Calculated properties

Q: What does PBE give for NaCl-type LaS?
A: The elastic constant C33 is 192 GPa, the elastic constant C44 is 22.9 GPa and the elastic constant C66 is 22.9 GPa.

Q: What does revTPSS give for V2AlC MAX phase in P63/mmc?
A: The elastic constant C33 is 343 GPa, the elastic constant C44 is 161 GPa and the elastic constant C66 is 137 GPa.

Q: What does HSEsol give for bixbyite In2O3 in Ia-3, cubic?
A: The elastic constant C33 is 273 GPa, the elastic constant C44 is 70.2 GPa and the elastic constant C66 is 70.2 GPa.

Experimentally, Si (Fd-3m) has a C33 of 165.7 GPa (single crystal, literature standard; sample axes, axes 1 and 2 not cube axes) and a C44 of 80 GPa (cubic).
Task: estimate the vdW-DF3-opt2 result for diamond cubic Si.
Answer: elastic constant C33 154 GPa, elastic constant C44 75.0 GPa and elastic constant C66 75.0 GPa

Q: What does r²SCAN+rVV10 give for monoclinic As2Te3?
A: The elastic constant C33 is 43.2 GPa, the elastic constant C44 is 35.7 GPa and the elastic constant C66 is 10.5 GPa.

In the lab, Mg2Sn (Fm-3m) shows a C44 of 36.6 GPa (300 K).
Task: estimate the optB88-vdW result for antifluorite Mg2Sn in Fm-3m.
Answer: elastic constant C33 75.0 GPa, elastic constant C44 33.2 GPa and elastic constant C66 33.2 GPa

Task: estimate the r²SCANh result for forsterite (Mg2SiO4) in Pnma.
Answer: elastic constant C33 341 GPa, elastic constant C44 85.9 GPa and elastic constant C66 71.3 GPa

Q: What does r²SCAN+D4 give for CaB6 in Pm-3m, cubic?
A: The elastic constant C33 is 461 GPa, the elastic constant C44 is 46.3 GPa and the elastic constant C66 is 46.3 GPa.

Task: estimate the PBEsol result for FeOCl in Pmmn, orthorhombic.
Answer: elastic constant C33 7.6 GPa, elastic constant C44 2.6 GPa and elastic constant C66 44.5 GPa

Measurements on KMgF3 (Pm-3m) find a C44 of 49.83 GPa.
Q: What does RPBE give for perovskite KMgF3 in Pm-3m?
A: The elastic constant C33 is 99.8 GPa, the elastic constant C44 is 41.0 GPa and the elastic constant C66 is 41.0 GPa.

In the lab, CaMoO4 (I41/a) shows a C33 of 126.5 GPa (tetragonal, single crystal, 298 K), a C44 of 36.9 GPa (tetragonal 4/m, single crystal) and a C66 of 46.1 GPa (single crystal, 293 K).
Q: What does r2SCAN give for scheelite-type CaMoO4 in I41/a?
A: The elastic constant C33 is 132 GPa, the elastic constant C44 is 36.9 GPa and the elastic constant C66 is 46.1 GPa.

Task: estimate the PBEsol result for cubanite (CuFe2S3) in Pnma (remark: it relaxed far from the starting structure).
Answer: elastic constant C33 124 GPa, elastic constant C44 34.5 GPa and elastic constant C66 29.1 GPa

Q: What does MS2 give for Tl2SeO4 in Pnma (remark: it relaxed far from the starting structure)?
A: The elastic constant C33 is 33.3 GPa, the elastic constant C44 is 5.5 GPa and the elastic constant C66 is 6.3 GPa.

Task: estimate the revPBE+D3 result for scheelite HfGeO4.
Answer: elastic constant C33 312 GPa, elastic constant C44 73.6 GPa and elastic constant C66 95.4 GPa

Task: estimate the PBE+D3 result for BaV2O6·H2O in P212121, orthorhombic.
Answer: elastic constant C33 36.6 GPa, elastic constant C44 13.9 GPa and elastic constant C66 25.5 GPa

Task: estimate the rVV10 result for otavite (CdCO3) in R-3c.
Answer: elastic constant C33 98.2 GPa, elastic constant C44 34.4 GPa and elastic constant C66 43.4 GPa

Q: What does PBEsol give for benitoite-type TiBaSi3O9?
A: The elastic constant C33 is 215 GPa, the elastic constant C44 is 56.4 GPa and the elastic constant C66 is 58.8 GPa.

In the lab, ZnO (P63mc) shows a C33 of 211 GPa, a C44 of 44.1 GPa (zincite, single crystal, 298 K) and a C66 of 44.6 GPa (wurtzite).
Task: estimate the revPBE+D3 result for B4 ZnO.
Answer: elastic constant C33 200 GPa, elastic constant C44 32.7 GPa and elastic constant C66 35.3 GPa

As measured, NbC (Fm-3m) has a C44 of 150 GPa (rock salt, single crystal).
Q: What does PBE+D3 give for rock-salt NbC in Fm-3m, cubic?
A: The elastic constant C33 is 718 GPa, the elastic constant C44 is 175 GPa and the elastic constant C66 is 175 GPa.

Q: What does optB86b-vdW give for gillespite (FeBaSi4O10)?
A: The elastic constant C33 is 93.0 GPa, the elastic constant C44 is 19.2 GPa and the elastic constant C66 is 41.0 GPa.

Task: estimate the revTPSS result for bertrandite Be4Si2O9H2.
Answer: elastic constant C33 214 GPa, elastic constant C44 88.2 GPa and elastic constant C66 60.9 GPa

Q: What does revTPSS give for rock-salt TbN?
A: The elastic constant C33 is 350 GPa, the elastic constant C44 is 118 GPa and the elastic constant C66 is 118 GPa.

Q: What does vdW-DF3-opt2 give for ZrSiS in P4/nmm, tetragonal?
A: The elastic constant C33 is 228 GPa, the elastic constant C44 is 88.7 GPa and the elastic constant C66 is 132 GPa.

Experimentally, MgSiO3 (R-3) has a C33 of 382 GPa (ilmenite structure, 298 K), a C44 of 104 GPa (single crystal, Brillouin spectroscopy at room conditions) and a C66 of 152 GPa (ilmenite, single crystal).
Q: What does HSEsol give for akimotoite (MgSiO3) in R-3?
A: The elastic constant C33 is 383 GPa, the elastic constant C44 is 112 GPa and the elastic constant C66 is 160 GPa.

Q: What does optB86b-vdW give for delafossite PdCoO2?
A: The elastic constant C33 is 546 GPa, the elastic constant C44 is 57.8 GPa and the elastic constant C66 is 98.3 GPa.

When YS (Fm-3m) is measured, the C44 is 30 GPa.
Q: What does vdW-DF3-opt2 give for rock-salt YS?
A: The elastic constant C33 is 255 GPa, the elastic constant C44 is 22.5 GPa and the elastic constant C66 is 22.5 GPa.

In experiments on AgMg (Pm-3m), the C44 is 48 GPa (B2, single crystal, 298 K).
Task: estimate the HSEsol result for B2 AgMg.
Answer: elastic constant C33 88.9 GPa, elastic constant C44 55.5 GPa and elastic constant C66 55.5 GPa

Q: What does BLYP give for NaCl-type YbS?
A: The elastic constant C33 is 131 GPa, the elastic constant C44 is 36.4 GPa and the elastic constant C66 is 36.4 GPa.

Task: estimate the BLYP result for CaGeO3 perovskite in Pnma.
Answer: elastic constant C33 270 GPa, elastic constant C44 100 GPa and elastic constant C66 121 GPa

Task: estimate the SCAN result for NaCaB5O6(OH)6·5H2O in P-1, triclinic.
Answer: elastic constant C33 67.2 GPa, elastic constant C44 18.9 GPa and elastic constant C66 14.3 GPa

Q: What does B3LYP give for pyrite-type NiS2 in Pa-3?
A: The elastic constant C33 is 148 GPa, the elastic constant C44 is 60.4 GPa and the elastic constant C66 is 60.4 GPa.

Experimentally, MoSi2 (I4/mmm) has a C33 of 514.5 GPa, a C44 of 207 GPa (C11b, single crystal, 0 K values) and a C66 of 193.6 GPa.
Q: What does r²SCAN+rVV10 give for C11b MoSi2?
A: The elastic constant C33 is 548 GPa, the elastic constant C44 is 216 GPa and the elastic constant C66 is 208 GPa.